Computed values

According to MACE-MPA-0 (machine-learned potential), InGaNAs (R3m) has a lowest zone-centre optic mode frequency (negative when imaginary) of 66.17 cm⁻¹. According to PET-MAD-S 1.6 (machine-learned potential), Hf4ZrN5 (R-3m) has a lowest zone-centre optic mode frequency (negative when imaginary) of 79.12 cm⁻¹. At the CHGNet 0.3.0 (machine-learned potential) level, tetragonal Pd2BaSb2 (P4/mmm, no. 123) (+1% (001) biaxial strain) shows a lowest zone-centre optic mode frequency (negative when imaginary) of -33.18 cm⁻¹. According to DFT (PBE), cubic perovskite KMgF3 (Pm-3m) (+1% biaxial strain in the (110) plane) has a lowest zone-centre optic mode frequency (negative when imaginary) of 133.6 cm⁻¹, an average electronic part of the relative permittivity of 2.045 and an orientationally averaged refractive index in the long-wavelength limit of 1.430. When unstrained KMgF3 (Pm-3m) is measured, the electronic permittivity is 1.85 (single crystal, infrared reflectivity at room temperature) and the refractive index is 1.404 (at 632.8 nm). At the DFT (PBEsol) level, zinc-blende HgSe (+2.4% (001) biaxial strain) (remark: doubtful: differences from other cells or methods may come from unequal k-meshes, smearings or other settings) shows a lowest zone-centre optic mode frequency (negative when imaginary) of 115.7 cm⁻¹. At the DFT (PBEsol) level, trigonal Al6PAs2Sb3 (P3m1, no. 156) (+0.75% (0001) biaxial strain) shows a lowest zone-centre optic mode frequency (negative when imaginary) of 35.57 cm⁻¹. At the rev-vdW-DF2 level, rhombohedral Al2NaAs2 (R-3m, no. 166) shows a lowest zone-centre optic mode frequency (negative when imaginary) of -38.01 cm⁻¹. According to PBE+D3(BJ), trigonal ordered GaSe0.25S0.75 (P3m1, no. 156) (-2.4% (0001) biaxial strain) has a lowest zone-centre optic mode frequency (negative when imaginary) of 21.60 cm⁻¹, an average electronic part of the relative permittivity of 6.878 and an orientationally averaged refractive index in the long-wavelength limit of 2.623. According to MACE-MPA-0 (machine-learned potential), LaRh2InSn (I4mm) has a lowest zone-centre optic mode frequency (negative when imaginary) of 52.43 cm⁻¹. At the PET-OMat-S (machine-learned potential) level, rhombohedral SnPdSb2 (R3m, no. 160) shows a lowest zone-centre optic mode frequency (negative when imaginary) of 26.36 cm⁻¹. According to PBE+D3(BJ), hexagonal GaBNAs (P-6m2, no. 187) (in the unit cell of AlBNAs) (remark: doubtful) has a lowest zone-centre optic mode frequency (negative when imaginary) of 16.71 cm⁻¹. At the r2SCAN meta-GGA level, half-Heusler BiNiLu (F-43m, no. 216) shows a lowest zone-centre optic mode frequency (negative when imaginary) of 132.2 cm⁻¹.